Computed values

Aurivillius-phase strontium bismuth niobate (Cmc21) by r2SCAN, corrected for spin-orbit coupling -> computed smallest valence-to-conduction band separation at the same k-point 2.84 eV [lab value: band gap 3.43 eV (orthorhombic)]
thorium oxytelluride (ThOTe) (P4/nmm) by r2SCAN meta-GGA (remark: it relaxed far from the starting structure) -> computed smallest valence-to-conduction band separation at the same k-point 1.10 eV [lab value: optical gap 1.45 eV (at an unstated temperature, by optical absorption, on a single crystal)]
Ba2SmInTe5 (Cmc21), on the r2SCAN+rVV10 structure by HSE06 hybrid DFT (remark: 4f levels left out) -> computed smallest valence-to-conduction band separation at the same k-point 1.35 eV
melilite-type strontium magnesium disilicate, using the r²SCAN-relaxed structure by HSE06 with spin-orbit coupling -> computed smallest valence-to-conduction band separation at the same k-point 6.62 eV
monoclinic copper germanium sulfide, using the r²SCAN-relaxed structure by GLLB-SC -> computed smallest valence-to-conduction band separation at the same k-point 0.97 eV [lab value: band gap 1.59 eV (exciton photoluminescence)]
monoclinic zinc diarsenide by BLYP -> computed smallest valence-to-conduction band separation at the same k-point 0.12 eV [lab value: band gap 0.92 eV]
lawsonite (CaAl2Si2O7(OH)2·H2O) (Cmcm) by HSEsol -> computed smallest valence-to-conduction band separation at the same k-point 7.22 eV
tin selenohypodiphosphate (Sn2P2Se6) (P21/c), using the r2SCAN-rVV10 relaxed structure by G₀W₀@PBE -> computed smallest valence-to-conduction band separation at the same k-point 1.99 eV [lab value: band gap 1.73 eV (single crystal)]
Cs2Ba3(P2O7)2 (P212121), on the r2SCAN structure by PBE0 -> computed smallest valence-to-conduction band separation at the same k-point 7.35 eV
CsCl-type CsI (Pm-3m) by PBE+D3 -> computed smallest valence-to-conduction band separation at the same k-point 3.99 eV [lab value: band gap 6.2 eV]
lithium metagermanate (Li2GeO3) (Cmc21) by HSEsol -> computed smallest valence-to-conduction band separation at the same k-point 5.79 eV [lab value: optical gap 6.0 eV]
Na2ZnGe2S6 (Cc), on the r2SCAN structure by PBE0 -> computed smallest valence-to-conduction band separation at the same k-point 4.20 eV [lab value: band gap 3.25 eV]
delta-Er2S3 (P21/m), on the r2SCAN structure by DD-r2SCANH (remark: 4f levels left out) -> computed smallest valence-to-conduction band separation at the same k-point 2.75 eV [lab value: band gap 2.58 eV (monoclinic, single crystal)]
VCl3 (R-3) by revTPSS (remark: it relaxed far from the starting structure) -> computed smallest valence-to-conduction band separation at the same k-point 0.51 eV [lab value: VCl3 (R-3): band gap 2.08 eV (film, 1 layer, 4.3 K, scanning tunnelling spectroscopy)]
Rb2CO3 (P21/c) by PBE0 -> computed smallest valence-to-conduction band separation at the same k-point 5.73 eV
CsSbS2 (P21/c) by vdW-DF-cx -> computed smallest valence-to-conduction band separation at the same k-point 1.96 eV
tetrahydroxydiboron (H4B2O4) (P21/c) by HSEsol -> computed smallest valence-to-conduction band separation at the same k-point 6.19 eV
perovskite europium manganite by HSE06 hybrid DFT -> computed smallest valence-to-conduction band separation at the same k-point 2.18 eV
yttrium scandium aluminum garnet (Y3Sc2Al3O12) (Ia-3d) by HSE06+D3 -> computed smallest valence-to-conduction band separation at the same k-point 6.23 eV [lab value: band gap 6.0 eV (garnet, 298 K)]
Ba3Bi2TeO9 (P-3c1) by r2SCAN meta-GGA -> computed smallest valence-to-conduction band separation at the same k-point 2.74 eV
Ba2YGaTe5 (Cmc21) by HSE06 hybrid DFT -> computed smallest valence-to-conduction band separation at the same k-point 1.17 eV [lab value: band gap 1.08 eV (powder, diffuse reflectance)]
chalcopyrite lithium indium telluride, using the r2SCAN-rVV10 relaxed structure by DD-RSH-CAM with spin-orbit coupling -> computed smallest valence-to-conduction band separation at the same k-point 2.48 eV [lab value: band gap 1.46 eV (chalcopyrite)]
copper sulfate (CuSO4) (Pnma) by HSE06 hybrid DFT -> computed smallest valence-to-conduction band separation at the same k-point 3.88 eV
KInS2 (C2/c), on the r2SCAN+rVV10 structure by an optimally tuned hybrid with spin-orbit coupling -> computed smallest valence-to-conduction band separation at the same k-point 4.08 eV
M'-yttrium tantalate by rev-vdW-DF2 -> computed smallest valence-to-conduction band separation at the same k-point 4.41 eV [lab value: YTaO4 (C2/c): band gap 5.0 eV (transmittance)]
zircon-type terbium phosphate by r2SCANh (remark: 4f levels left out) -> computed smallest valence-to-conduction band separation at the same k-point 7.82 eV
mercuric chloride (HgCl2) (Pnma), using the r2SCAN-rVV10 relaxed structure by evGW0 -> computed smallest valence-to-conduction band separation at the same k-point 5.50 eV [lab value: optical gap 4.45 eV (300 K, optical absorption edge)]
KH3Se2O6 (Pbcn), on the r2SCAN+rVV10 structure by G₀W₀@HSE06 -> computed smallest valence-to-conduction band separation at the same k-point 8.02 eV [lab value: optical gap 4.88 eV (single crystal, 293 K, optical absorption edge)]
cubic cesium silver bismuth chloride, using the r2SCAN-rVV10 relaxed structure by B3LYP -> computed smallest valence-to-conduction band separation at the same k-point 4.18 eV
Ta2NiS5 (Cmcm), on the r2SCAN+rVV10 structure by HSE06 with spin-orbit coupling -> computed smallest valence-to-conduction band separation at the same k-point 0.44 eV [lab value: optical gap 0.27 eV (for direct transitions, at an unstated temperature, by infrared spectroscopy, on a single crystal)]
ottemannite Sn2S3 (Pnma) by DFT-LDA -> computed smallest valence-to-conduction band separation at the same k-point 0.31 eV
NaSi3BO8 (P-1) by r2SCAN0 -> computed smallest valence-to-conduction band separation at the same k-point 8.51 eV